First-principles data

DFT-PBE predicts that SnSb2Te4 in I-4m2 has an average volume per atom of 35.0 Å³ per atom. In experiments on SnSb2Te4 (R-3m), the volume is 31.94 Å³/atom (diffraction). PET-OMat-S (machine-learned potential) predicts that AlGa3As4 in Cm (Cm atomic arrangement with 46% mixed pairs) has an average volume per atom of 23.7 Å³ per atom. DFT (LDA) gives Lu2GaAlO6 in R3 a formation enthalpy of -3.38 eV atom⁻¹. HSE06@PBE predicts that S in P3221 has a calculated minimum direct band gap of 3.614 eV. AM05 gives ZnBeS2 in P3m1 an electron band mass of 0.46 m0. DFT-PBEsol gives AlScB2N4 in P3m1 (at the lattice parameters of GaAlB2N4) (remark: without LO-TO splitting) a highest Γ-point phonon frequency of 1222 cm⁻¹. DFT-r2SCAN predicts that GeC3O8 in C2 (+3% biaxial strain parallel to (001)) has an electron band mass of 0.87 m0. PW91 gives Co2Fe in C2/m ((001) in-plane biaxial strain of +3%, no out-of-plane cell relaxation) a DOS within ~0.2 eV of EF of 0.939 states/eV per atom, a spin polarization near the Fermi level of -68.32 % and a largest on-site spin moment of 2.650 Bohr magnetons. DFT-PBEsol predicts that Co3Pd in Cmmm has an average volume per atom of 11.6 Å³ per atom. DFT-r2SCAN predicts that Al3LuC3 in P63/mmc has a formation enthalpy of -0.53 eV atom⁻¹. PBE+D3(BJ) gives Mo4S7Se in Cm a directionally averaged hole effective mass (harmonic mean) of 0.742 m0. DFT-PBEsol predicts that CoTi in P-6m2 has a DOS within ~0.2 eV of EF of 1.361 states/eV per atom and a Fermi velocity averaged over the Fermi surface of 2.210 10⁵ m/s. HSE06@PBE predicts that WNa2S4 in Fd-3m has a calculated energy gap of 2.77 eV. DFT-r2SCAN predicts that Zn3TlPAs2 in P-6m2 (+1% biaxial strain in the (0001) plane) has an average volume per atom of 21.9 Å³ per atom. MACE-MPA-0+D3(BJ) (machine-learned potential) predicts that LuIn2GaO6 in R3 has a C44 of 66.74 GPa, a Hill-averaged Poisson ratio of 0.319, a longitudinal wave speed cL in a polycrystal of 5.707 km/s, a polycrystalline shear wave velocity of 2.943 km/s and a Debye temperature from elastic constants of 426.1 K. DFT-HSE06 predicts that ZrMnO3 in R-3 has a net spin moment of 0.00 μ_B/atom. DFT-PBE predicts that Zr2SrBaO6 in Pmm2 has a cell parameter a of 4.197 angstrom, a lattice parameter b of 8.390 angstrom, a c of 4.215 angstrom, a theoretical density of 5.631 g cm⁻³, an average nearest-neighbor distance ⟨dNN⟩ of 2.231 angstrom and a d_min(Zr–any atom) of 2.058 angstrom. DFT-PBEsol gives In5NaS8 in F-43m a theoretical density of 4.353 g cm⁻³, an average nearest-neighbor distance ⟨dNN⟩ of 2.548 angstrom, a cell parameter a of 10.92 angstrom and a ⟨d⟩ from the Na site to its 4 NNs of 2.549 angstrom. DFT-PBE gives kesterite-type copper zinc tin sulfide (+1.5% axial strain in the [100] direction) an average volume per atom of 20.5 Å³ per atom. Experimentally, unstrained Cu2ZnSnS4 (I-4) has a volume of 20.02 Å³/atom (293 K, diffraction). DFT-PBE gives Ga3InB2P6 in P-4m2 a calculated minimum direct band gap of 0.437 eV. DFT-PBE gives SrCO3 (strontium carbonate) in Pnma a theoretical density of 3.300 g cm⁻³, an average nearest-neighbor distance ⟨dNN⟩ of 1.540 angstrom, a cell parameter a of 7.130 angstrom, a lattice parameter b of 8.988 angstrom, a c of 4.637 angstrom and a ⟨d⟩ from the Sr site to its 6 NNs of 2.545 angstrom. Experimentally, SrCO3 (Pnma) has a density of 3.785 g/cm³ (strontianite, X-ray density from cell) and a = 6.027, b = 5.107, c = 8.414 Å (diffraction, on the paper's own axes). MACE-MPA-0 (machine-learned potential) predicts that TiPbBa2O6 in Fm-3m has a formation enthalpy of -2.52 eV atom⁻¹. DFT-PBE predicts that GeSiO4 in Cm (-3% biaxial strain in the (100) plane, other dimensions held) has a calculated minimum direct band gap of 4.505 eV. DFT (LDA) predicts that zincblende magnesium selenide has a theoretical density of 3.388 g cm⁻³, an average nearest-neighbor distance ⟨dNN⟩ of 2.543 angstrom, a cell parameter a of 5.872 angstrom and a ⟨d⟩ from the Mg site to its 4 NNs of 2.543 angstrom. When MgSe (phase not stated) is measured, the density is 4.21 g/cm³. rigid-ion Morse (force field) gives TiSnBa2O6 in Fm-3m (-2% biaxial strain parallel to (001)) (remark: without LO-TO splitting) a highest Γ-point phonon frequency of 833 cm⁻¹. SCAN gives In2CTe in R-3m a DOS within ~0.2 eV of EF of 0.315 states/eV per atom and a Fermi velocity averaged over the Fermi surface of 8.355 10⁵ m/s. DFT-PBE predicts that a 2D sheet of WSe2 (tungsten diselenide) (at the lattice parameters of WS2) has an E_vac − E_VBM of 4.95 eV. GW (G0W0@PBE) predicts that 3R-molybdenum diselenide in R3m has a calculated energy gap of 1.04 eV. As measured, MoSe2 (3-layer polytype, R3m) has an optical gap of 1.51 eV (nanostructure, 2 layers, photoluminescence). DFT-PBEsol predicts that HfTiO4 in F-43m has a calculated energy gap of 4.05 eV. As measured, HfTiO4 (orthorhombic, Pbcn) has an optical gap of 3.42 eV (film, annealed, indirect allowed transition, XPS Hf:Ti 0.38:0.62, optical absorption). GLLB-SC gives a 2D sheet of GeSb2STe3 (uniaxially strained in-plane by +3%, normal to a shortest lattice vector, remaining dimensions unchanged) an electron band mass of 0.15 m0. PBE+D3(BJ) predicts that AlB2N2P in P-6m2 (3 GPa) has a cell parameter a of 2.978 angstrom, a c of 18.56 angstrom, a theoretical density of 2.508 g cm⁻³, an average nearest-neighbor distance ⟨dNN⟩ of 1.719 angstrom, a minimum distance from N to its nearest neighbors of 1.719 angstrom and a largest N–ligand distance in the first coordination shell of 1.720 angstrom. DFT-PBE predicts that hexagonal La2O3 in P-3m1 has a cell parameter a of 3.938 angstrom, a c of 6.182 angstrom, a theoretical density of 6.517 g cm⁻³, an average nearest-neighbor distance ⟨dNN⟩ of 2.443 angstrom, a minimum distance from La to its nearest neighbors of 2.368 angstrom and a largest La–ligand distance in the first coordination shell of 2.740 angstrom. As measured, it has a = 3.937, c = 6.132 Å (P-3m1 lanthanum oxide, powder XRD) and a density of 6.51 g/cm³ (theoretical full density).